Simulation summary

[GGA-PBE] tetragonal AlV in P4/mmm: electronic DOS in a window of about ±0.2 eV centered on the Fermi energy = 0.734 states/eV per atom, Fermi velocity averaged over the Fermi surface = 3.590 10⁵ m/s, elastic tensor component C11 = 310.8 GPa, elastic tensor component C12 = 27.43 GPa, elastic tensor component C13 = 96.25 GPa, elastic tensor component C33 = 235.2 GPa
[LDA] trigonal PdTeSe in P3m1: electronic DOS in a window of about ±0.2 eV centered on the Fermi energy = 0.462 states/eV per atom
[GGA-PBE] AuCu3-type ScIn3 in Pm-3m: electronic DOS in a window of about ±0.2 eV centered on the Fermi energy = 0.498 states/eV per atom
[GGA-PBEsol] orthorhombic ordered Ta0.5Nb0.5P in Pmm2: electronic DOS in a window of about ±0.2 eV centered on the Fermi energy = 0.197 states/eV per atom
[GGA-PBEsol] trigonal ordered W0.5Mo0.5N in P3m1: electronic DOS in a window of about ±0.2 eV centered on the Fermi energy = 0.337 states/eV per atom
[GGA-PBE] monoclinic TaNbSe3 in P21/m, uniaxially strained by +3% along [010], zero transverse strain: electronic DOS in a window of about ±0.2 eV centered on the Fermi energy = 0.448 states/eV per atom, energy relative to the unstrained structure = 6.525 meV/atom, longitudinal stress in uniaxial tension (+) or compression (−) = 3.946 GPa
[r²SCAN] TaSnTe4, ultrathin sheet (remark: doubtful): electronic DOS in a window of about ±0.2 eV centered on the Fermi energy = 0.336 states/eV per atom
[LDA] PbZnSe2 in R-3m, at 1 GPa: electronic DOS in a window of about ±0.2 eV centered on the Fermi energy = 0.060 states/eV per atom
[GGA-PBE] monoclinic NiAgSe2S2 in P2/m: electronic DOS in a window of about ±0.2 eV centered on the Fermi energy = 0.530 states/eV per atom
[LDA (VWN)] monoclinic TiAl5 in C2/m: electronic DOS in a window of about ±0.2 eV centered on the Fermi energy = 0.532 states/eV per atom
[GGA-PBE] rock-salt LaAs in Fm-3m, +1.5% uniaxial strain along [110] (remark: doubtful): electronic DOS in a window of about ±0.2 eV centered on the Fermi energy = 0.102 states/eV per atom
[r²SCAN] TiMoTe4 in P-6m2: electronic DOS in a window of about ±0.2 eV centered on the Fermi energy = 0.230 states/eV per atom
[GGA-PBEsol] rhombohedral GaBPAs in R3m: electronic DOS in a window of about ±0.2 eV centered on the Fermi energy = 0.071 states/eV per atom
[GGA-PBE] orthorhombic LiNi4Au2Cd in Pmmm (remark: doubtful): electronic DOS in a window of about ±0.2 eV centered on the Fermi energy = 0.922 states/eV per atom
[PW91] BiFe2SbO6 in Cm, -2% biaxial strain in the (100) plane (remark: doubtful): electronic DOS in a window of about ±0.2 eV centered on the Fermi energy = 0.182 states/eV per atom, spin polarization P close to the Fermi level = -19.41 %
[GGA-PBEsol] KLaCr2O6 in P4/mmm, at 8 GPa: electronic DOS in a window of about ±0.2 eV centered on the Fermi energy = 0.517 states/eV per atom, spin polarization P close to the Fermi level = 95.68 %, highest spin magnetic moment among all atomic sites = 1.875 μB
[AM05] tetragonal Sr2NbTiO6 in P4/mmm: electronic DOS in a window of about ±0.2 eV centered on the Fermi energy = 0.199 states/eV per atom
[r²SCAN] tetragonal SiIn in I-4m2: electronic DOS in a window of about ±0.2 eV centered on the Fermi energy = 0.452 states/eV per atom, Fermi velocity averaged over the Fermi surface = 10.48 10⁵ m/s
[GGA-PBEsol] rhombohedral Ni4Zn in R-3m: electronic DOS in a window of about ±0.2 eV centered on the Fermi energy = 1.462 states/eV per atom, spin polarization P close to the Fermi level = -63.33 %, highest spin magnetic moment among all atomic sites = 0.578 μB
[LDA (VWN)] orthorhombic Ti4CN3 in Cmmm: electronic DOS in a window of about ±0.2 eV centered on the Fermi energy = 0.369 states/eV per atom
[PBEsol+SOC] rhombohedral ordered W0.625Mo0.375 in R32 (remark: doubtful): electronic DOS in a window of about ±0.2 eV centered on the Fermi energy = 0.478 states/eV per atom
[GGA-PBEsol] trigonal TaNbCN in P3m1, +1% biaxial strain in (0001), no Poisson relaxation: electronic DOS in a window of about ±0.2 eV centered on the Fermi energy = 0.427 states/eV per atom, Fermi velocity averaged over the Fermi surface = 4.498 10⁵ m/s
[revPBE] cubic IrNiSi in F-43m: electronic DOS in a window of about ±0.2 eV centered on the Fermi energy = 0.883 states/eV per atom, Fermi velocity averaged over the Fermi surface = 3.366 10⁵ m/s
[GGA-PBEsol] alpha-Ti, (0001) in-plane biaxial strain of +0.8%: electronic DOS in a window of about ±0.2 eV centered on the Fermi energy = 1.069 states/eV per atom, Fermi velocity averaged over the Fermi surface = 2.741 10⁵ m/s, energy relative to the unstrained structure = 0.662 meV/atom, mean in-plane normal stress in the tension-positive convention = 1.552 GPa
[rev-vdW-DF2] rock-salt ScN: electronic DOS in a window of about ±0.2 eV centered on the Fermi energy = 0.024 states/eV per atom
[GGA-PBE] Co in Fm-3m, +1.5% uniaxial strain along [111], other dimensions held: electronic DOS in a window of about ±0.2 eV centered on the Fermi energy = 1.187 states/eV per atom, Fermi velocity averaged over the Fermi surface = 3.696 10⁵ m/s, spin polarization P close to the Fermi level = -74.01 %, highest spin magnetic moment among all atomic sites = 1.745 μB, energy relative to the unstrained structure = 3.191 meV/atom, longitudinal stress in uniaxial tension (+) or compression (−) = 5.977 GPa; vs expt.: Co (cubic close-packed (fcc), nanocrystalline, Fm-3m): ordered moment = 1.8 μB (film, 21.6 nm, for Co, 300 K, SQUID magnetometry)
[r²SCAN] LaFeSi in P4/nmm, -1.5% uniaxial strain along [001]: electronic DOS in a window of about ±0.2 eV centered on the Fermi energy = 0.901 states/eV per atom, energy relative to the unstrained structure = 0.628 meV/atom, longitudinal stress in uniaxial tension (+) or compression (−) = -0.576 GPa
[r²SCAN] hcp Ni: electronic DOS in a window of about ±0.2 eV centered on the Fermi energy = 1.493 states/eV per atom, spin polarization P close to the Fermi level = -80.97 %, highest spin magnetic moment among all atomic sites = 0.721 μB; vs expt.: Ni (fcc, Fm-3m): ordered moment = 0.6 μB (for Ni, 0 K, neutron diffraction)
[PBE+D3(BJ)] 3R-NbS2: electronic DOS in a window of about ±0.2 eV centered on the Fermi energy = 0.858 states/eV per atom, Fermi velocity averaged over the Fermi surface = 2.487 10⁵ m/s, shear modulus (VRH average) = 31.81 GPa, Hill-averaged Young's modulus = 80.42 GPa, elastic tensor component C11 = 185.7 GPa, elastic tensor component C12 = 62.92 GPa
[optB88-vdW] orthorhombic Cu6GaPb in Pmm2, -3% strain applied along the [100] axis: electronic DOS in a window of about ±0.2 eV centered on the Fermi energy = 0.294 states/eV per atom, energy relative to the unstrained structure = 4.184 meV/atom, longitudinal stress in uniaxial tension (+) or compression (−) = -3.228 GPa
[GGA-PBEsol] tetragonal Ag3Au5 in I4/mmm, (110) in-plane biaxial strain of -1% (remark: doubtful: the k-mesh, or the interpolation on it, may be too coarse): electronic DOS in a window of about ±0.2 eV centered on the Fermi energy = 0.283 states/eV per atom
[GGA-PBE] monoclinic Pt3NiGe2Si2 in Pm, (001) in-plane biaxial strain of +2.4%: electronic DOS in a window of about ±0.2 eV centered on the Fermi energy = 0.273 states/eV per atom, energy relative to the unstrained structure = 11.59 meV/atom, mean in-plane normal stress in the tension-positive convention = 4.921 GPa